Calculated properties

We ran rev-vdW-DF2 on an In-on-Ge substitution in orthorhombic germanium(II) sulfide (25% In doping) (remark: doubtful) and found that its lattice constant b is 3.746 Å, its lattice constant c is 4.132 Å and its change in volume per atom is 0.963 %.
When a N-on-O substitution (site 3 of 5) in monoclinic Sc2GeSiO7 [Cm, #8] (14.3% N doping) is calculated with r2SCAN, the lattice constant b is 8.694 Å, the lattice constant c is 4.875 Å, the mean distance from the doped site to its 2 nearest neighbours is 1.728 Å and the change in volume per atom is 2.219 %.
We ran PBEsol on a N-on-O substitution (site 3 of 3) in orthorhombic silicon(IV) oxide (SiO2) [Ima2, #46] (12.5% N doping) (remark: doubtful) and found that its lattice constant b is 8.574 Å.
We ran PBEsol on NaN3 [C2/m] and found that its lattice constant b is 3.657 Å, its density is 1.873 g/cm³, its mean distance to the nearest neighbour is 1.505 Å and its mean distance from Na to its 6 nearest neighbours is 2.500 Å. Measurements on NaN3 (C2/m) find a = 6.211, b = 3.658, c = 5.323 Å (on the paper's own axes). Measurements on NaN3 (F5_1, trigonal, R-3m) find a density of 1.846 g/cm³.
When Ga [Cmce] is calculated with PBEsol, the lattice constant b is 7.632 Å, the density is 5.962 g/cm³, the mean distance to the nearest neighbour is 2.492 Å and the shortest distance between two atoms is 2.492 Å. When Ga (Cmce) is measured, a = 4.521, b = 7.662, c = 4.527 Å (293 K, on the paper's own axes) and the density is 5.91 g/cm³ (alpha (A11)).
We ran PBE on Zr substituting for Ca in LiCaCu4 [Cmmm] (under +0.5% of biaxial strain in the (100) plane ({11-20} on the underlying hexagonal axes), 25% Zr) and found that its lattice constant b is 9.297 Å, its lattice constant c is 4.195 Å, its mean distance from the doped site to its 18 nearest neighbours is 3.146 Å and its change in volume per atom is -1.153 %.